GdBeGe [No. 187]; r²SCAN; volume per atom: 18.5 Å³ per atom
Tl2ZnBr4 [No. 72]; r²SCAN+rVV10; density: 6.10 g/cm³; decomposition energy (negative if stable): 28 meV per atom; cohesion energy: 2.73 eV/atom
Cs3TeI [No. 161]; r²SCAN; density: 3.15 g/cm³; decomposition energy (negative if stable): 78 meV per atom; cohesion energy: 2.49 eV/atom
Rb3TlH6 [No. 14]; r²SCAN; density: 3.88 g/cm³; cohesion energy: 1.82 eV/atom
YRuZnH6 [F-43m]; r²SCAN; density: 5.49 g/cm³; cohesion energy: 3.16 eV/atom; DOS at E_F: 0.49 per eV per atom
K3RhF6 [Fm-3m]; r²SCAN; magnetization M: 0.00 μB/atom
RbCd2Bi2 [No. 139]; r²SCAN; formation enthalpy: -0.27 eV/atom
Ba2MnReO6 [No. 166]; r²SCAN+U (remark: the magnetic order is undecided); magnetization M: 0.20 μB/atom; vs lab value: Ba2MnReO6 (Fm-3m): saturation moment per atom 0.391 μB